| formula | space group | system | observed | method | remark | result |
|---|---|---|---|---|---|---|
| zinc blende AlN co-doped with 16.7% Mg and 16.7% Sn on the cation sites | - | zero external stress, random alloy modelled by one Al$_{32}$Mg$_8$Sn$_8$N$_{48}$ SQS | - | r2SCAN+rVV10 | not checked against measurements | lattice constant a 4.507 Å |
| perovskite BaTiO$_3$ with 4 Ba replaced by Na and 4 Ti by Nb in a supercell of 8 formula units | - | stress-free SQS, single configuration, sp. gr. Cc, pseudocubic c ≥ b ≥ a | - | LDA | not checked against measurements | lattice constant a 3.923 Å; lattice constant b 3.950 Å; lattice constant c 3.950 Å; volume per formula unit 61.21 Å³; mean bond angle at the anions that join octahedra 172.9 degrees; largest deviation of a cell angle from 90° 0.4 degrees |
| polar Pca2₁ Hf$_{0.5}$Zr$_{0.5}$O$_2$ containing Pr on 6.25% of cation sites together with compensating O-site vacancies on 1.56% of O sites | - | zero external stress, random alloy modelled by one Hf$_{15}$Zr$_{15}$Pr$_2$O$_{63}$ SQS | - | r2SCAN+rVV10 | not checked against measurements | lattice constant a 5.278 Å; lattice constant b 5.063 Å; lattice constant c 5.102 Å |
| perovskite PbTiO3 with 6 Zr for Ti in 8 formula units | - | one quasi-random cell, stress-free, space group Cc, pseudocubic axes a ≤ b ≤ c | - | LDA | not checked against measurements | lattice constant a 4.044 Å; lattice constant b 4.044 Å; lattice constant c 4.093 Å; volume per formula unit 66.92 Å³; mean bond angle at the anions that join octahedra 160.3 degrees; largest deviation of a cell angle from 90° 0.2 degrees |
| zb Al$_{0.67}$Sc$_{0.33}$N with 2.08% anion substitution by As | - | zero external stress, random alloy modelled by one Al$_{32}$Sc$_{16}$N$_{47}$As SQS | - | LDA | not checked against measurements | lattice constant a 4.519 Å |
| perovskite SrZrO$_3$ with 1 Zr replaced by Si in a supercell of 8 formula units | - | fully relaxed, R-3, pseudocubic setting, a ≤ b ≤ c | - | r2SCAN+rVV10 | not checked against measurements | lattice constant a 4.047 Å; lattice constant b 4.047 Å; lattice constant c 4.047 Å; volume per formula unit 66.26 Å³; mean bond angle at the anions that join octahedra 160.5 degrees; largest deviation of a cell angle from 90° 0.1 degrees |
| polar orthorhombic (Pca21) Hf0.25Zr0.75O2 with La on 6.25% of the cation sites and compensating vacancies on 1.56% of the O sites | - | stress-free, one quasi-random Zr23Hf7La2O63 cell | - | PBEsol | not checked against measurements | lattice constant a 5.279 Å; lattice constant b 5.068 Å; lattice constant c 5.109 Å |
| B1-phase Zn$_{0.67}$Mg$_{0.33}$O with In occupying 12.5% of the cation sites and 6.25% of the cation sites vacant for charge compensation | - | zero external stress, random alloy modelled by one Zn$_{23}$Mg$_{16}$In$_6$O$_{48}$ SQS | - | LDA | not checked against measurements | lattice constant a 4.253 Å |
| perovskite SrZrO$_3$ with 6 Zr replaced by Sn in a supercell of 8 formula units | - | single SQS realization in space group P21/m, no external stress, a ≤ b ≤ c in the pseudocubic frame | - | r2SCAN+rVV10 | not checked against measurements | lattice constant a 4.053 Å; lattice constant b 4.054 Å; lattice constant c 4.054 Å; volume per formula unit 66.63 Å³; mean bond angle at the anions that join octahedra 157.9 degrees; largest deviation of a cell angle from 90° 0.1 degrees |
| zinc and silicon co-doped Al$_{0.67}$Sc$_{0.33}$N, hexagonal BN-like polymorph with planarity enforced, 8.33% and 8.33% of cation sites respectively | - | zero external stress, random alloy modelled by one Al$_{24}$Sc$_{16}$Si$_4$Zn$_4$N$_{48}$ SQS | - | r2SCAN+rVV10 | not checked against measurements | lattice constant a 3.428 Å; lattice constant c 4.302 Å |
| Hf-doped rock-salt MgO with 2 Mg vacancies (2 Hf for Mg in 16 formula units) | - | lowest-energy config. found, stress = 0, SG C2/m, pseudocubic a ≤ b ≤ c | - | r2SCAN+rVV10 | not checked against measurements | lattice constant a 4.152 Å; lattice constant b 4.276 Å; lattice constant c 4.276 Å; volume per formula unit 18.98 Å³; largest deviation of a cell angle from 90° 0.4 degrees |
| TiO$_2$/HfO$_2$ superlattice (anatase structure, (100) orientation) | - | stacking 2/1, all stresses relaxed, space group C2/m, reference axes of ideal anatase | - | LDA | not checked against measurements; functionals give different space groups | lattice constant a 3.812 Å; lattice constant b 3.826 Å; lattice constant c 9.817 Å; volume per formula unit 35.80 Å³; largest deviation of a cell angle from 90° 0.5 degrees |
| zinc blende AlN with Sb on 4.17% of the cation sites | - | stress-free, one quasi-random Al46Sb2N48 cell | - | PBEsol | not checked against measurements | lattice constant a 4.406 Å |
| magnesium and hafnium co-doped Al$_{0.75}$Sc$_{0.25}$N, hexagonal BN-like polymorph with planarity enforced, 4.17% and 4.17% of cation sites respectively | - | zero external stress, random alloy modelled by one Al$_{32}$Sc$_{12}$Hf$_2$Mg$_2$N$_{48}$ SQS | - | r2SCAN | not checked against measurements | lattice constant a 3.429 Å; lattice constant c 4.291 Å |
| cubic rocksalt (B1) AlN with beryllium and titanium substituting 16.7% and 16.7% of the cations, respectively | - | zero external stress, random alloy modelled by one Al$_{32}$Be$_8$Ti$_8$N$_{48}$ SQS | - | PBEsol | not checked against measurements | lattice constant a 4.058 Å |
| cubic rocksalt (B1) GaN with lithium and tantalum substituting 16.7% and 16.7% of the cations, respectively | - | zero external stress, random alloy modelled by one Ga$_{32}$Li$_8$Ta$_8$N$_{48}$ SQS | - | r2SCAN | not checked against measurements | lattice constant a 4.280 Å |
| rock salt ZnO with S on 8.33% of the anion sites | - | unstrained Zn$_{48}$O$_{44}$S$_4$ supercell | - | PBEsol | not checked against measurements | lattice constant a 4.345 Å |
| HfO$_2$:(Y,P) in the polar Pca2₁ phase, on 6.25% and 6.25% of cation sites respectively | - | zero external stress, random alloy modelled by one Hf$_{28}$Y$_2$P$_2$O$_{64}$ SQS | - | r2SCAN+rVV10 | not checked against measurements | lattice constant a 5.269 Å; lattice constant b 5.059 Å; lattice constant c 5.089 Å |
| perovskite-phase BaZrO$_3$ with 1 scandium substituted for zirconium and 1 hydrogen interstitial for every 8 formula units | - | Pm-symmetry configuration, lowest in energy of those found, stress σ = 0, pseudocubic directions with c ≥ b ≥ a | - | r2SCAN+rVV10 | not checked against measurements | lattice constant a 4.176 Å; lattice constant b 4.203 Å; lattice constant c 4.206 Å; volume per formula unit 73.83 Å³; mean bond angle at the anions that join octahedra 173.7 degrees; largest deviation of a cell angle from 90° 0.4 degrees |
| zinc blende ZnO co-doped with 16.7% Na and 16.7% Ga on the cation sites | - | zero external stress, random alloy modelled by one Zn$_{32}$Na$_8$Ga$_8$O$_{48}$ SQS | - | LDA | not checked against measurements | lattice constant a 4.545 Å |
| zinc blende ZnO with Na on 16.7% of the cation sites and In on 16.7% of the cation sites | - | stress-free, one quasi-random Zn32Na8In8O48 cell | - | LDA | not checked against measurements | lattice constant a 4.629 Å |
| zinc blende AlN co-doped with 4.17% Ca and 4.17% Sn on the cation sites | - | zero external stress, random alloy modelled by one Al$_{44}$Ca$_2$Sn$_2$N$_{48}$ SQS | - | PBEsol | not checked against measurements | lattice constant a 4.433 Å |
| platinum silicide (PtSi) | Pnma | MnP-type, b < a < c | a = 5.577 Å (diffraction, on the paper's own axes) | r2SCAN | in r2SCAN the structure is unstable, or nearly so, even before it's strained | lattice constant a 5.612 Å; lattice constant b 3.610 Å; lattice constant c 5.952 Å |
| rutile TiO2 with 2 Y for Ti and 1 O vacancy in 8 formula units | - | lowest arrangement found, (110) film clamped to the lattice of SnO2, space group Imm2, the ideal rutile cell's axes a ≤ b | - | PBEsol | not checked against measurements; for one orientation of the dopants; the film keeps a shear from its dopants' order | lattice constant a 4.724 Å; lattice constant b 4.724 Å; lattice constant c 3.218 Å |
| a (001) superlattice of anatase TiO2 and SiO2 | - | 2 and 1 cation planes in turn, stress-free, space group C2/c, the ideal anatase cell's axes a ≤ b | - | LDA | not checked against measurements | lattice constant a 3.574 Å; lattice constant b 3.574 Å; lattice constant c 9.498 Å; volume per formula unit 30.27 Å³; largest deviation of a cell angle from 90° 2.4 degrees |
| zinc blende GaN with Sr on 16.7% of the cation sites and Hf on 16.7% of the cation sites | - | stress-free, one quasi-random Ga32Sr8Hf8N48 cell | - | LDA | not checked against measurements | lattice constant a 4.684 Å |
| magnesium and tin co-doped GaN, hexagonal BN-like polymorph with planarity enforced, 25% and 25% of cation sites respectively | - | zero external stress, random alloy modelled by one Ga$_{24}$Mg$_{12}$Sn$_{12}$N$_{48}$ SQS | - | r2SCAN | not checked against measurements | lattice constant a 3.479 Å; lattice constant c 4.639 Å |
| magnesium and titanium co-doped AlN, hexagonal BN-like polymorph with planarity enforced, 16.7% and 16.7% of cation sites respectively | - | Al$_{32}$Mg$_8$Ti$_8$N$_{48}$ SQS supercell, one configuration, coherent with wurtzite (0001) at -3% biaxial strain | - | PBEsol | not checked against measurements | lattice constant a 3.097 Å; lattice constant c 4.555 Å |
| zinc blende GaN co-doped with 25% Mg and 8.33% W on the cation sites | - | zero external stress, random alloy modelled by one Ga$_{32}$Mg$_{12}$W$_4$N$_{48}$ SQS | - | PBEsol | not checked against measurements | lattice constant a 4.576 Å |
| polar Pca2₁ Hf$_{0.5}$Zr$_{0.5}$O$_2$ containing Pr on 12.5% of cation sites together with compensating O-site vacancies on 3.12% of O sites | - | zero external stress, random alloy modelled by one Hf$_{14}$Zr$_{14}$Pr$_4$O$_{62}$ SQS | - | r2SCAN | not checked against measurements | lattice constant a 5.309 Å; lattice constant b 5.115 Å; lattice constant c 5.172 Å |
| layered hexagonal ZnO doped with 25 cat% Cd, held flat | - | Zn$_{36}$Cd$_{12}$O$_{48}$ SQS supercell, one configuration, coherent with wurtzite (0001) at -3% biaxial strain | - | PBEsol | not checked against measurements | lattice constant a 3.221 Å; lattice constant c 5.771 Å |
| polar orthorhombic (Pca21) HfO2 with La on 6.25% of the cation sites and V on 6.25% of the cation sites | - | stress-free, one quasi-random Hf28La2V2O64 cell | - | LDA | not checked against measurements | lattice constant a 5.229 Å; lattice constant b 5.000 Å; lattice constant c 5.038 Å |